First-principles data

Ag3 Mo1 Ru3 Ta1 (P-6m2) by PBEsol => V/N 15 Å^3/atom
Ga2 La1 Pd1 Si1 (I4mm) by r²SCAN+SOC => V/N 19 Å^3/atom
NiGa2S4 (C2/m) by r²SCAN+rVV10 => V/N 19 Å^3/atom
Ga1 In2 P3 Y6 (C2/m), (010) biaxial strain, ε = -0.5% by PET-OMat-S (machine-learned potential) => V/N 26 Å^3/atom
bismuth phosphate (Cmcm), at 2 GPa by PBEsol => V/N 13 Å^3/atom; vs experimental value: BiPO4 (P21/m) at ambient pressure: volume 13.44 Å³/atom (diffraction)
ordered Mg0.5Cd0.5Te (Amm2) by SOGGA => V/N 33 Å^3/atom
Al1 Ga1 P1 Sb1 (Pmc2_1) by r²SCAN+D3(BJ) => V/N 24 Å^3/atom
Rh1 V1 (Pm-3m) by r²SCAN => V/N 14 Å^3/atom; vs experimental value: Rh1 V1 (P4/mmm): volume 13.58 Å³/atom (diffraction)
BaSn2F6 (Immm) by PET-MAD-S 1.6 (machine-learned potential) => V/N 17 Å^3/atom
CuAu-I-type PtMn, (110) biaxial strain, ε = +1.5% by PET-OMat-S (machine-learned potential) => V/N 15 Å^3/atom; vs experimental value: unstrained PtMn (P4/mmm): volume 14.66 Å³/atom (diffraction)
rock-salt GaN (Fm-3m), +4.5% biaxial strain in the (110) plane by LDA => V/N 10 Å^3/atom; vs experimental value: unstrained GaN (P63mc): volume 11.52 Å³/atom (diffraction)
Cl6 Os1 Tl1 (R-3m) by PBEsol => V/N 26 Å^3/atom
ordered Sn0.5Ge0.5O2 (Cmmm) by LDA => V/N 11 Å^3/atom
Al1 Ga1 N1 P1 (R3m) by PBEsol => V/N 15 Å^3/atom
Cs1 La1 Te2 (R3m) by TM => V/N 43 Å^3/atom
Cd3 Se3 Te1 Zn1 (Cm), at 1.5 GPa by r²SCAN => V/N 28 Å^3/atom
Al4 Ga1 In1 P2 Sb4 (Cm) by HSE06 => V/N 27 Å^3/atom
AuGaSe2 (P42/m), +2% biaxial strain in the (110) plane by PBEsol => V/N 30 Å^3/atom
Ag1 As1 Hg1 O4 (I-4) by r²SCAN => V/N 17 Å^3/atom
Zr3Cu4Ge2 (P-62m) by PET-MAD-S 1.6 (machine-learned potential) => V/N 16 Å^3/atom
Hf3Te2 (I4/mmm) by vdW-DF-C09 => V/N 24 Å^3/atom
Ba3 Mo1 O6 (C2/m), (001) biaxial strain, ε = +1.5% by r²SCAN => V/N 17 Å^3/atom
Cd1 Pb3 Se3 Te1 (R3m) by GFN1-xTB (tight binding) => V/N 29 Å^3/atom
Hg1 Sc8 Zn1 Zr2 (I4/mmm) by r²SCAN => V/N 23 Å^3/atom
strontium metatantalate (P-31m) by PBEsol => V/N 14 Å^3/atom; vs experimental value: SrTa2O6 (Pnma): volume 13.12 Å³/atom (diffraction)
Nb1 V2 (Fd-3m) by LDA => V/N 14 Å^3/atom
Se2Cl (C2/m) by LDA => V/N 24 Å^3/atom
Cu1 S2 Y1 (P3m1) by PBEsol => V/N 19 Å^3/atom; vs experimental value: Cu1 S2 Y1 (Pnma): volume 21.06 Å³/atom (diffraction)
1T-tantalum disulfide (P-3m1) by HSE06+D3(BJ) => V/N 18 Å^3/atom; vs experimental value: TaS2 (Fmm2): volume 35.06 Å³/atom (diffraction)
Ag1 Au1 Hf8 Rh2 (I4/mmm), (110) biaxial strain, ε = -3% by r²SCAN => V/N 19 Å^3/atom
XA-type Fe2CoSi by HISS (remark: doubtful) => V/N 12 Å^3/atom
AgSb (P21/m) by HSE06 => V/N 22 Å^3/atom